Calculations on SrCsSb2As2 (Pm) with DFT-HSE06 yield a calculated energy band gap of 0.00 eV.
Calculations on Ga4CO4 (Cmc21) with DFT-PBEsol yield a G_VRH of 55.36 GPa, an aggregate Young's modulus Y (VRH) of 143.2 GPa, a highest Gamma-point phonon wavenumber of the calculated cell of 781.9 1/cm, a Poisson's ratio νH in the Hill approximation of 0.294, a longitudinal acoustic velocity (polycrystalline average) of 6.283 km s⁻¹ and a shear sound speed (polycrystalline) of 3.395 km s⁻¹.
With AM05, we obtain for ordered SrZr0.5Ti0.5O3 (Pm) (remark: doubtful: it includes the strain energy of another functional's geometry) a ΔH_mix relative to SrTiO3 (P21/m) and SrZrO3 (P21/m) of 7.178 meV atom⁻¹.
Calculations on InRu3Si2 (P4/mmm) with PET-MAD-S 1.6 (machine-learned potential) yield a G_VRH of 103.9 GPa, an aggregate Young's modulus Y (VRH) of 264.3 GPa, an elastic stiffness constant C11 of 375.1 GPa, an elastic stiffness constant C12 of 108.8 GPa, an elastic stiffness constant C13 of 111.3 GPa and an elastic stiffness constant C33 of 329.8 GPa.
With DFT-PBEsol, we obtain for AgLiAu6 (Cmmm) (ε_[010] = -1.5%, uniaxial) a calculated energy band gap of 0.00 eV.
Calculations on ordered Ge0.5Si3.5C (R3m) (-2% equibiaxial strain in (0001)) with OFR2 yield a DOS within ~0.2 eV of EF of 0.108 states/eV per atom, an energy difference ΔE with respect to the unstrained lattice of 9.398 meV atom⁻¹ and a mean biaxial stress (tension positive) of -4.028 GPa.
Calculations on ordered Hf0.5Ti0.5SiS4 (I-4m2) (-2.25% strain along the [100] axis, no transverse cell relaxation) with rev-vdW-DF2 yield an energy difference ΔE with respect to the unstrained lattice of 5.431 meV atom⁻¹ and an axial stress under uniaxial loading (tensile positive) of -3.854 GPa.
Calculations on CoNi3Cu2Sn2 (Fmmm) with SCAN+rVV10 yield a cell volume per atom of 12.7 Å^3/atom.
With PET-OMat-S (machine-learned potential), we obtain for D019 Ir3Mo (+0.75% equibiaxial strain in (0001)) (remark: without LO-TO splitting) an ω_max(Γ) of 214 1/cm.
Calculations on ScY3O (Pm-3m) with PET-OMAD-S (machine-learned potential) yield a G_VRH of 34.72 GPa, an aggregate Young's modulus Y (VRH) of 89.01 GPa, an elastic stiffness constant C11 of 93.38 GPa, an elastic stiffness constant C12 of 55.33 GPa, an elastic stiffness constant C44 of 51.89 GPa and a Poisson's ratio νH in the Hill approximation of 0.282.
Calculations on AgMn2InTe4 (I-42m) (+1.5% biaxial strain in the (001) plane) with mBJ yield a net magnetization of 0.00 μB/atom.
Calculations on AlSc5N6 (P2/m) with DFT-PBEsol yield a G_VRH of 160.3 GPa, an aggregate Young's modulus Y (VRH) of 385.8 GPa, a Poisson's ratio νH in the Hill approximation of 0.204, a longitudinal acoustic velocity (polycrystalline average) of 9.960 km s⁻¹, a shear sound speed (polycrystalline) of 6.077 km s⁻¹ and a ΘD (elastic) of 906.6 K.
With PET-MAD-S 1.6 (machine-learned potential), we obtain for SnCdSc (Cmcm) a cell volume per atom of 21.8 Å^3/atom.
With BEEF-vdW, we obtain for ZnMgSi (F-43m) a cell volume per atom of 19.2 Å^3/atom.
With BLYP, we obtain for BiSrAsO6 (P312) ((0001)-plane biaxial strain: +2.4%, cell clamped out of plane) a calculated energy band gap of 0.89 eV.
With PET-OMat-S (machine-learned potential), we obtain for ordered W0.25Mo0.75N (P3m1) (remark: without LO-TO splitting) an ω_max(Γ) of 689 1/cm.
Calculations on Zn6S3Se2Te (P31m) with Stillinger-Weber (force field) yield an incompressibility of 81 GPa.
With DFT-PBEsol, we obtain for BaAcGaO4 (I4mm) an elastic stiffness constant C13 of 106.1 GPa, an elastic stiffness constant C33 of 211.9 GPa, an elastic stiffness constant C44 of 59.09 GPa, a Poisson's ratio νH in the Hill approximation of 0.303, a longitudinal acoustic velocity (polycrystalline average) of 5.171 km s⁻¹ and a shear sound speed (polycrystalline) of 2.747 km s⁻¹.
With DFT-r2SCAN, we obtain for Be3HgTe4 (P-43m) a formation energy of -0.34 eV/atom.
Calculations on TiS (P63/mmc) (-1.6% biaxial strain in the (10-10) plane) with DFT (LDA) yield a cell volume per atom of 13.7 Å^3/atom. Experiment gives unstrained TiS (P63/mmc) a volume of 15.18 Å³/atom (diffraction).
With rev-vdW-DF2, we obtain for K2PbBr4 (C2/m) (remark: doubtful: it relaxed to a cell whose proportions differ from the given one's by over 8%) a shear sound speed (polycrystalline) of 1.272 km s⁻¹ and a ΘD (elastic) of 128.3 K.
Calculations on Li5HF4 (R-3m) (+2% equibiaxial strain in (0001)) with DFT-r2SCAN yield a cell length a of 2.879 angstrom, a c-axis lattice parameter of 34.47 angstrom, a mass per unit volume of 2.248 g cm⁻³, a ⟨dNN⟩ of 2.019 angstrom, a min. F–1NN distance of 2.016 angstrom and a first-shell F bond distance (max.) of 2.017 angstrom.
Calculations on TiBaLi2O4 (I-42m) (ε_[001] = +0.75%, uniaxial) with DFT-r2SCAN yield a cell volume per atom of 13.3 Å^3/atom.
Calculations on Ga2Sc3YN6 (P2/m) with DFT-PBEsol yield a lowest optical phonon frequency at Γ (imaginary shown as negative) of -155.1 1/cm.
Calculations on PbSiGe2 (C2/m) with r²SCAN+rVV10 yield a calculated energy band gap of 0.00 eV.
With DFT-r2SCAN, we obtain for PdRh2Ga3 (P4/mmm) a mass per unit volume of 10.38 g cm⁻³, a ⟨dNN⟩ of 2.617 angstrom, a cell length a of 2.930 angstrom, a c-axis lattice parameter of 9.713 angstrom and a mean distance between the palladium site and the 8 closest atoms of 2.683 angstrom.
Calculations on CdSr2O2Br2 (C2/m) with DFT-PBEsol yield an incompressibility of 44 GPa.
With PET-OMat-S (machine-learned potential), we obtain for In3PAs2 (Cmc21) a ΘD (elastic) of 250.0 K.
Calculations on K (Im-3m) with optPBE-vdW yield a DOS within ~0.2 eV of EF of 0.744 states/eV per atom, a mean Fermi velocity ⟨vF⟩ of 8.251 10⁵ m/s, a Drude plasma energy ħω_p averaged over directions of 4.224 eV and a ρ × λ (directional average) of 21.83 10⁻¹⁶ Ω m². As measured, it has a plasma energy of 3.9 eV.
With DFT-r2SCAN, we obtain for Ga4InAlP4Sb2 (P1) an electron band mass of 0.23 m0.
With DFT-r2SCAN, we obtain for CaMg3AsSe2Cl (Immm) a directional harmonic mean hole mass ⟨1/mh*⟩⁻¹ of 0.597 m0, a highest Gamma-point phonon wavenumber of the calculated cell of 291.5 1/cm and a ΔH_mix relative to Ca4AsSe2Cl (I4/mmm) and Mg4AsSe2Cl (I4/mmm) of 24.79 meV atom⁻¹.
With r²SCAN+rVV10, we obtain for Ni2RuMo (I-4m2) a cell volume per atom of 12.4 Å^3/atom.